Q: What does r2SCAN+rVV10 give for Sb2SSe2 (P-3m1, No. 164)?
A: The bulk modulus is 36 GPa.

Q: What does HSE06+D3 give for TeSe (P1, No. 1) (-1% [100] uniaxial strain)?
A: The cell length a is 4.391 Å, the unit-cell edge length b is 4.523 Å, the unit cell dimension c is 10.72 Å, the theoretical density is 5.471 g/cm^3, the average nearest-neighbor distance is 2.510 Å and the min. Se–1NN distance is 2.376 Å.

In the lab, IrGe (Pnma) shows a band gap of 0 eV (a metal, no gap).
Q: What does vdW-DF2 give for IrGe (F-43m, No. 216)?
A: The calculated band gap E_g is 0.00 eV.

Q: What does PBEsol give for GaYO3 (Pm-3m, No. 221)?
A: The elastic modulus C44 is 99.26 GPa, the Poisson's ratio (Hill) is 0.273, the polycrystalline longitudinal elastic wave velocity v_l is 7.392 km s⁻¹, the polycrystalline shear wave velocity is 4.131 km s⁻¹ and the Debye temperature from elastic constants is 617.6 K.

Q: What does HLE17 give for InTi2N (R3m, No. 160)?
A: The mean density of states in a window of roughly ±0.2 eV centred on E_F is 0.671 states/eV per atom and the average Fermi velocity is 2.182 10⁵ m/s.

Q: What does PET-OMat-S (machine-learned potential) give for YVNi4 (F-43m) (remark: not the ground state)?
A: The ΔE_f is -0.17 eV per atom.

Task: estimate the optB88-vdW result for Hg4PbSeTe4 (Imm2, No. 44).
Answer: ΔE_f -0.18 eV per atom

Q: What does PBEsol give for Rh3Mn2In (P4/mmm, No. 123) (-1.6% [001] uniaxial strain)?
A: The mean density of states in a window of roughly ±0.2 eV centred on E_F is 0.624 states/eV per atom, the spin polarization near the Fermi level is 75.59 %, the maximum local spin moment is 3.419 μB, the magnetocrystalline anisotropy energy E_MCA (positive favors an easy axis) is 0.069 meV per atom, the uniaxial magnetocrystalline anisotropy constant K_u (positive for easy axis) is 0.779 MJ/m³ and the local orbital moment on the most magnetic species is 0.028 μB.

Q: What does r²SCAN give for Sn3Sr4O10 (I4/mmm, No. 139)?
A: The average volume per atom is 14.0 Å³/atom.

Task: estimate the TM result for InLaS2 (R-3m, No. 166) (at 1 GPa).
Answer: average volume per atom 27.6 Å³/atom

Task: estimate the HSE06 result for GdSH (P-6m2, No. 187).
Answer: maximum local spin moment 6.868 μB

Q: What does B1WC give for Mn2Ag2NiO6 (R3, No. 146)?
A: The maximum local spin moment is 2.880 μB.

Task: estimate the r²SCAN result for TlSe-type In0.5Ga0.5Se (I4/mcm, No. 140) (at 1 GPa).
Answer: dilatation ΔV/V -3.141 %

Q: What does MACE-MPA-0 (machine-learned potential) give for CaO2 (Pa-3, No. 205)?
A: The average volume per atom is 13.4 Å³/atom.

Task: estimate the PBEsol result for Ti4VSn3 (I4/mmm) (remark: without LO-TO splitting).
Answer: highest phonon wavenumber at q = 0 (without LO–TO splitting) 264 cm-1

Task: estimate the HSE06+D3 result for CO2 phase III.
Answer: calculated band gap E_g 8.34 eV

Q: What does mBEEF give for SnZnMg2O4 (C2/m, No. 12)?
A: The ΔE_f is -1.90 eV per atom.

Task: estimate the HSE06 result for CdZr3N (Cmcm).
Answer: calculated band gap E_g 0.00 eV

Q: What does PBEsol give for LiAgC2N2 (R-3m)?
A: The electron effective mass m* is 0.42 mₑ.

Task: estimate the MS2 result for YLaO3 (P-6m2, No. 187) ((0001) plane strained biaxially by +1.6%, remaining dimensions unchanged).
Answer: calculated smallest direct gap 2.370 eV

Task: estimate the PBEsol result for AlIn2P3 (Cm, No. 8).
Answer: electron effective mass m* 0.12 mₑ

Task: estimate the r²SCAN result for Ag2SiSe2S (Cmc21).
Answer: electron effective mass m* 0.19 mₑ

Task: estimate the revTPSS result for TiSiO4 (I41/a, No. 88) (+1.5% [110] uniaxial strain) (remark: doubtful).
Answer: electron effective mass m* 3.62 mₑ

Task: estimate the PET-MAD-S 1.6 (machine-learned potential) result for SnHg2Pb2Se5 (R3m, No. 160).
Answer: ΔE_f -0.40 eV per atom

Task: estimate the r²SCAN result for Ba4O3 (R-3m, No. 166).
Answer: ΔE_f -2.36 eV per atom

Q: What does LDA give for SbGaSe2Te (R3m, No. 160) (at 8 GPa)?
A: The average volume per atom is 22.0 Å³/atom.

Q: What does r²SCAN give for SnPdAg (F-43m, No. 216) (at the lattice parameters of AgAuSn)?
A: The calculated band gap E_g is 0.00 eV.

When unstrained NiTlF3 (6H, P63/mmc) is measured, the saturation moment per atom is 0.084 μB (77 K).
Q: What does PBEsol give for NiTlF3 (Pm-3m, No. 221) (at the lattice parameters of TlPdF3)?
A: The magnetic moment per atom is 0.40 μB per atom.

Task: estimate the r2SCAN+D4 result for Al4NP2As (Pmm2).
Answer: mean density of states in a window of roughly ±0.2 eV centred on E_F 0.013 states/eV per atom

Task: estimate the PBEsol result for Ni3Ir5 (I-4m2, No. 119) (-0.8% isotropic strain within the (001) plane).
Answer: mean density of states in a window of roughly ±0.2 eV centred on E_F 1.554 states/eV per atom, E_strained − E_unstrained 2.313 meV per atom and mean in-plane stress (negative in compression) -3.892 GPa

Q: What does HSE06 give for CoCr (P4/mmm, No. 123)?
A: The mean density of states in a window of roughly ±0.2 eV centred on E_F is 0.380 states/eV per atom and the average Fermi velocity is 7.903 10⁵ m/s.

Task: estimate the HSE06+BSE result for RaMnTeO6 (P312) (at 6 GPa).
Answer: ground-state direct-exciton binding energy 1.943 eV